SnAg5 (space group C2) by mBEEF → formation energy 0.0 eV per atom
tellurium(IV) oxide (space group Fdd2), +1.5% shear, axes [100] and [010] by PBEsol (remark: doubtful: it relaxed to a cell whose proportions differ from the given one's by over 8%; without LO-TO splitting) → highest zone-center phonon frequency 703 cm⁻¹ [expt.: unstrained TeO2 (P43212): highest zone-centre phonon = 786 cm⁻¹ (single crystal, 85 K, Raman scattering)]
CaLaRu2Sn2 (space group P4mm), +1.5% biaxial strain in the (001) plane by PBEsol → density of states within about 0.2 eV of the Fermi level 0.639 states/eV per atom, energy relative to the unstrained cell 5.848 meV/atom, mean in-plane stress, positive in tension 2.646 GPa
VTaNb (space group Imma) by r²SCAN → density of states within about 0.2 eV of the Fermi level 1.258 states/eV per atom